Simulation summary

Task: estimate the PBE result for cubic W2CsN6 (Fd-3m, cubic) (under 2.5 GPa pressure).
Answer: cell length a 10.65 Å, theoretical density 6.432 g/cm3, average nearest-neighbor distance 2.133 Å, d_min(W–first shell) 1.975 Å, longest center-to-vertex distance in the W coordination polyhedron 1.975 Å and relative volume variation -2.706 %

Task: estimate the SevenNet-l3i5 (machine-learned potential) result for monoclinic NbTaLi2O6 (C2, monoclinic) (uniaxially strained by -1% along [001]).
Answer: strain energy Es 0.358 meV atom⁻¹ and axial stress under uniaxial loading (tensile positive) -0.911 GPa

Q: What does MACE-MPA-0 (machine-learned potential) give for rhombohedral AlGaSc2O6 (R3, rhombohedral)?
A: The G_VRH is 84.42 GPa, the modulus of elasticity (Hill average) is 220.1 GPa, the elastic modulus C11 is 322.0 GPa, the elastic modulus C12 is 149.7 GPa, the elastic modulus C13 is 110.4 GPa and the elastic modulus C33 is 300.7 GPa.

Q: What does MACE-MPA-0 (machine-learned potential) give for eta-Sn4Au (Ccce, orthorhombic)?
A: The formation energy is -0.08 eV per atom.
Measurements on Sn4Au (Aea2) find a formation enthalpy of -39.5 kJ/mol, or -0.0819 eV per atom (by solution calorimetry).

Task: estimate the MACE-MPA-0 (machine-learned potential) result for monoclinic Zn3CdSe2Te2 (Pm, monoclinic).
Answer: softest optical mode frequency at q = 0 (negative if unstable) 38.88 cm-1

Q: What does PBE give for a sheet of Sn2NbSSe5 (remark: doubtful)?
A: The workfunction is 5.34 eV.

Q: What does PBEsol give for tetragonal calcium titanate perovskite?
A: The calculated band gap is 2.43 eV.
Experiment gives CaTiO3 (Pnma) a band gap of 3.4 eV (n-type).

Q: What does r²SCAN give for wurtzite zinc telluride (P6_3mc, hexagonal)?
A: The atomic volume is 28.4 Å³ per atom.
Experiment gives it a volume of 27.59 Å³/atom (diffraction).

Q: What does PBEsol give for tetragonal Ru4NbTaTi2 (P4/mmm, tetragonal) (+2% (001) biaxial strain, out-of-plane dimension fixed)?
A: The strain energy Es is 19.54 meV atom⁻¹ and the avg. in-plane stress (+ = tension) is 9.807 GPa.

Q: What does PET-MAD-S 1.6 (machine-learned potential) give for tetragonal PbHg2P2 (P-4m2, tetragonal) (under 1.5 GPa pressure)?
A: The atomic volume is 23.1 Å³ per atom.

Q: What does rev-vdW-DF2 give for trigonal Ge2InGaTe5 (P3m1, trigonal) (+2.25% (0001) biaxial strain, out-of-plane dimension fixed)?
A: The strain energy Es is 7.859 meV atom⁻¹ and the avg. in-plane stress (+ = tension) is 1.978 GPa.

Task: estimate the PBE result for InGaAsSb (Pmm2).
Answer: formation energy -0.18 eV per atom